Computed values

Sr2ZrRuO6 (Pmm2); DFT (PBE); volume per atom: 14 Å3/atom
Ga4TeSeS2 (Fmm2, No. 42); DFT (PBEsol); volume per atom: 23 Å3/atom
B2NP (R3m, No. 160), (0001) plane strained biaxially by +1.5%; PET-OMAD-S (machine-learned potential); volume per atom: 9 Å3/atom
Pb2MgS2Se (P3m1, No. 156); PBE+U; volume per atom: 25 Å3/atom
3R-GaSe, (0001) plane strained biaxially by +3%; rVV10; volume per atom: 27 Å3/atom [experiment: unstrained GaSe (P63/mmc): volume = 24.24 Å³/atom (diffraction)]
zinc-blende AlAs (F-43m, No. 216), (111) plane strained biaxially by +2%; DFT (PBEsol); volume per atom: 24 Å3/atom [experiment: unstrained AlAs (F-43m): volume = 22.67 Å³/atom (diffraction)]
orthorhombic tridymite (SiO2) (C222_1, No. 20), uniaxially strained by +3% along [010]; CHGNet 0.3.0 (machine-learned potential); volume per atom: 16 Å3/atom [experiment: unstrained SiO2 (C2221): volume = 15.08 Å³/atom (diffraction)]
ZrTi2Ta2N5 (R3m, No. 160); DFT (PBEsol); volume per atom: 10 Å3/atom
AuSb2 (Fm-3m, No. 225); DFT (PBE); volume per atom: 28 Å3/atom [experiment: volume = 24.57 Å³/atom (diffraction)]
W2S3Se (P3m1, No. 156); GFN1-xTB (tight binding); volume per atom: 17 Å3/atom
Ru2Pt2GeSi3 (Pm, No. 6); DFT (PBE); volume per atom: 15 Å3/atom
Bi2OSCl2 (P-4m2, No. 115); r2SCAN+D4; volume per atom: 22 Å3/atom
FeAl (Pm-3m), -1% uniaxial strain along [001]; MACE-MPA-0 (machine-learned potential); volume per atom: 12 Å3/atom [experiment: unstrained FeAl (Pm-3m): volume = 12.32 Å³/atom (diffraction)]
Tl2N2O3S3 (Pm, No. 6); revPBE; volume per atom: 24 Å3/atom
AgCuIn2 (Pmm2, No. 25), under 16 GPa; DFT-LDA; volume per atom: 16 Å3/atom
CrCTe (Pmn2_1, No. 31); MACE-MPA-0 (machine-learned potential) (remark: doubtful: it relaxed to a cell whose proportions differ from the given one's by over 8%); volume per atom: 15 Å3/atom